| formula | symmetry | method | atomic volume [Å³/atom] | observed |
|---|---|---|---|---|
| ordered Hf0.25Ti0.75Si2 | C222, #21 | DFT (PBE) | 15 | - |
| Ga5Sb2P2As | Pm, #6 | DFT (PBEsol) | 24 | - |
| TaNbW12 | Cmmm | GFN1-xTB (tight binding) | 17 | - |
| Sr2PbAl3Ge3H3 | R3, #146 | DFT (LDA) | 18 | - |
| Y2TaNbO8 | C2, #5 | DFT (PBEsol) | 12 | - |
| AlGa2As2Sb | P1, #1 | AM05 | 25 | - |
| beta-NaFeO2-type MgSiN2 | - | DFT (PBEsol) | 11 | - |
| MgCr2Se4 | Fd-3m, #227 | DFT (PBE) | 22 | - |
| Hf4TaVNb2N8 | Fmm2, #42 | MACE-MPA-0 (machine-learned potential) | 11 | - |
| HfZrCN | R3m, #160 | SevenNet-0 (machine-learned potential) | 12 | - |
| CoFe | Pm-3m, #221 | EAM (force field) | 11 | volume = 11.66 Å³/atom (diffraction) |
| Ba2SrCaTi4O12 | Imm2 | MACE-MPA-0 (machine-learned potential) | 13 | - |
| ordered CaSe0.75S0.25 | Pm-3m, #221 | DFT (PBEsol) | 24 | - |
| 6R-CaSi2 | R-3m | PET-OMat-S (machine-learned potential) | 22 | CaSi2 (P-3m1): volume = 22.25 Å³/atom (diffraction) |
| KLaC2O6 | Pmn2_1, #31 | DFT (PBEsol) | 14 | - |
| ordered Al0.75Ga0.25N | P-43m, #215 | DFT (PBEsol) | 11 | - |